Simulation summary

La2C (#123) | SevenNet-0 (machine-learned potential) | bulk modulus B_0: 59 GPa
ordered Cs0.5K0.5MgSb0.25P0.75 (#107) | MS2 | calculated electronic band gap: 1.66 eV
CuPd2Sn (#123) | PET-OMAD-S (machine-learned potential) | θ_D from elastic constants: 283.4 K
ordered Sn0.25Si0.25Ge0.5 (#115) | PBEsol | density of states within about 0.4 eV of the Fermi energy: 0.059 states/eV per atom | maximum zone-centre vibrational frequency of the computational cell: 366.9 cm-1 | alloy formation enthalpy from the F-43m parent compounds SiGe and SnGe: 43.21 meV atom⁻¹
LiZnPSe4 (#82) | PBEsol | volume: 24.1 Å³/atom
Zr3SiC (#221) | r²SCAN | bulk modulus B_0: 147 GPa
TaTiC2 (#187) | PET-MAD-S 1.6 (machine-learned potential) | heat of formation: -0.14 eV atom⁻¹
TaNb5As2P4 (#44), ε_biax = -3% in the (001) plane | r²SCAN | longest Nb bond length in the first coordination shell: 2.605 angstrom | ε_⊥ (normal to the (001) plane): 3.185 %
Pt2Pd2Hg (#71) | PET-OMat-S (machine-learned potential) | modulus of rigidity (Hill average): 36.22 GPa | Hill Young's modulus E_H: 101.4 GPa | Poisson's ratio from the Hill-averaged bulk and shear moduli: 0.400 | longitudinal sound velocity v_l (polycrystalline): 3.662 km/s | shear sound speed (polycrystalline): 1.495 km/s | θ_D from elastic constants: 198.0 K
Al6N5P (#157) | PET-OMAD-S (machine-learned potential) | elastic stiffness c44: 86.01 GPa | Poisson's ratio from the Hill-averaged bulk and shear moduli: 0.265 | longitudinal sound velocity v_l (polycrystalline): 9.691 km/s | shear sound speed (polycrystalline): 5.480 km/s | θ_D from elastic constants: 798.4 K
SrCuSeF (P4/nmm) | AM05 | volume: 17.7 Å³/atom [experiment: volume = 18.25 Å³/atom (diffraction)]
BaSrCuO2Se (I4/mmm) | r2SCAN+rVV10 | heat of formation: -2.08 eV atom⁻¹
ordered MgSe0.5Te0.5 (#160) | LDA (remark: doubtful: it includes the strain energy of another functional's geometry) | total energy with respect to the P3m1 structure: 3.90 meV atom⁻¹
SnHgS2 (#166) | r²SCAN | cell length a: 3.659 angstrom | unit-cell parameter c: 27.40 angstrom | ρ: 6.013 g cm⁻³ | avg. NN distance r_NN: 2.846 angstrom
ZrGeO4 (Cmmm) | rSCAN | calculated E_g^dir: 1.952 eV
gamma-GaSe (#160), under uniaxial strain of -1% in the [1-100] direction | rVV10 | lowest zone-center optical phonon frequency (negative if imaginary): 54.52 cm-1